YLuTa2O8 (space group P2), Ti substituting for Ta (site 2 of 2), 1 in 4; r2SCAN; net spin magnetic moment per cell 1 μB; maximum atom-resolved spin moment 0.128 μB
Mn2CoNi (space group No. 123); PET-OMat-S (machine-learned potential); modulus of rigidity (Hill average) 73.67 GPa; E_VRH 192.8 GPa; elastic stiffness coefficient c11 225.9 GPa; elastic stiffness coefficient c12 147.5 GPa; elastic stiffness coefficient c13 132.6 GPa; elastic stiffness coefficient c33 235.3 GPa
SnO2(110) (space group No. 122), 6.2 Å thick; HSE06@PBE; calculated direct gap Eg,dir 3.158 eV; vs experiment: bulk SnO2 (rutile, P42/mnm): band gap 3.8 eV (powder, UV-vis-NIR diffuse reflectance)
SiS2, ultrathin sheet; r2SCAN; formation energy per atom -0.77 eV per atom
Hf2CN (space group No. 164), neutral C on the N site, 36 atoms/cell; r2SCAN; density of states N(E) averaged over approximately EF ± 0.4 eV 0.270 states/eV per atom
TaNbWSe4S2, ultrathin sheet; PBE (remark: doubtful); CBM depth below vacuum 5.41 eV
ReO3-type WO3, neutral interstitial O, 32 atoms/cell; WC (remark: doubtful: the moment doesn't fit the electron count, so bands are partly filled on this k-mesh); net spin magnetic moment per cell 2.428 μB; maximum atom-resolved spin moment 1.992 μB
Ga3AlAsP2Sb (space group No. 39), Be dopant on an Al site, site fraction 1/4; LDA; calculated widest band gap in the vicinity of the Fermi level 0.416 eV; calculated energy separation between the highest filled and lowest empty states 0.000 eV